Simulation summary

1. Ba3Al2Si2 (Immm): PET-OMAD-S (machine-learned potential) average volume per atom 30.2 Å3/atom [measured: volume = 29.86 Å³/atom (diffraction)]
2. B2 CoFe (Pm-3m), external pressure of 1.5 GPa: SevenNet-0 (machine-learned potential) average volume per atom 10.3 Å3/atom [measured: CoFe (Pm-3m) at ambient pressure: volume = 11.66 Å³/atom (diffraction)]